Calculated properties

MS2 gives sursassite (Mn2Al3Si3O14H3) a volume of 9.1 Å3/atom. When it is measured, the volume is 9.33 Å³/atom (diffraction).
r²SCAN+rVV10 predicts that stibiocolumbite (NbSbO4) has a volume of 13.4 Å3/atom. As measured, it has a volume of 13.47 Å³/atom (diffraction).